Calculated properties

BaSrAu4Ag2Zn4 (C2/m) was studied in PET-OMAD-S (machine-learned potential), where its volume per atom equals 20.7 Å³/atom. Within SevenNet-0+D3(BJ) (machine-learned potential), ordered KLaS₀.₅Se₁.₅ (P3m1) is found to have a volume per atom of 30.7 Å³/atom. HfRuGa₅ (P4/mmm) was studied in r²SCAN+rVV10, where its volume per atom equals 16.5 Å³/atom. Within PBEsol, Sc2S (P-3m1) is found to have a volume per atom of 20.0 Å³/atom. Within HISS, CaCu₄P₂ (R3̄m) (+0.5% equibiaxial strain in (0001)) is found to have a volume per atom of 15.1 Å³/atom. YPd₄Ag (F4̄3m) was studied in LDA, where its volume per atom equals 16.5 Å³/atom. Within r²SCAN, Hf4PdZn (Cmmm) is found to have a volume per atom of 19.4 Å³/atom. Within PET-OMat-S (machine-learned potential), KNaBa2Br6 (R3) (-1.5% biaxial strain in the (0001) plane) is found to have a volume per atom of 40.8 Å³/atom. MgTiIrGa (F4̄3m) was studied in WC, where its volume per atom equals 14.8 Å³/atom. Within HSE06, W₂AlRh (Pmm2) is found to have a volume per atom of 14.9 Å³/atom. Sc₃Ti₃W₂Zn₄ (I4/mmm) was studied in HSE06, where its volume per atom equals 17.5 Å³/atom. Within r²SCAN+D3(BJ), Ca₂PbBr₆ (C2/m) is found to have a volume per atom of 33.5 Å³/atom. Within r²SCAN, TaVAl₂ (P4/mmm) is found to have a volume per atom of 15.4 Å³/atom. Ni₂CuAl₃ (Cmmm) (under 10 GPa) was studied in HISS, where its volume per atom equals 11.4 Å³/atom. YLu₂F₃Br₆ (C2/m) was studied in HSE06+D3(BJ), where its volume per atom equals 27.0 Å³/atom. Within r²SCAN, AgCaAsS4 (I-4) is found to have a volume per atom of 25.4 Å³/atom. Within HSE06, ordered Mg₀.₂₅Zn₀.₇₅S (P3m1) is found to have a volume per atom of 20.6 Å³/atom. Within PBEsol, L11 PtCu (under 9 GPa) is found to have a volume per atom of 12.9 Å³/atom. CdHg₂STe₂ (C222) was studied in PBEsol, where its volume per atom equals 27.7 Å³/atom. Within r²SCAN, Fe₃Pt₆MnNi₂ (C2/m) (remark: not the ground state) is found to have a volume per atom of 13.8 Å³/atom. Ca₃LaFe₄C₄ (I4mm) was studied in PET-OMat-S (machine-learned potential), where its volume per atom equals 16.6 Å³/atom. Pb₄CdTe₅ (I4/m) was studied in GFN1-xTB (tight binding), where its volume per atom equals 30.0 Å³/atom. Within PET-OMat-S (machine-learned potential), Ru3AlNi2 (P3m1) is found to have a volume per atom of 12.9 Å³/atom. When BeO (P42/mnm) is measured, the volume is 6.97 Å³/atom (diffraction). β-BeO was studied in LDA, where its volume per atom equals 7.0 Å³/atom. GeSiC (P3m1) (under 9 GPa) was studied in r²SCAN, where its volume per atom equals 13.2 Å³/atom. As measured, unstrained InN (P63mc) has a volume of 15.39 Å³/atom (diffraction). Within PBEsol, rock-salt InN (Fm-3m) (-3% uniaxial strain along [110]) is found to have a volume per atom of 12.4 Å³/atom. WMoRu₅Ag (Amm2) was studied in r²SCAN, where its volume per atom equals 14.3 Å³/atom. ordered Ga₀.₅Al₀.₅As₀.₇₅Sb₀.₂₅ (Cmm2) (uniaxial strain ∥ [010]: +1%) was studied in PBEsol, where its volume per atom equals 24.3 Å³/atom. MoSi2-type Au2Al (I4/mmm) (-0.5% biaxial strain in the (001) plane) was studied in r²SCAN, where its volume per atom equals 16.3 Å³/atom. In the lab, unstrained CaGe2O5 (P-1) shows a volume of 11.35 Å³/atom (diffraction). CaGe2O5 (P-1) (+2% biaxial strain in the (100) plane) was studied in rigid-ion Morse (force field), where its volume per atom equals 12.2 Å³/atom. Within PBEsol, CsRbHOCl (P1) (+1.5% equibiaxial strain in (001)) is found to have a volume per atom of 26.8 Å³/atom. Within MACE-MPA-0 (machine-learned potential), LuYBi2 (C2/m) is found to have a volume per atom of 31.0 Å³/atom.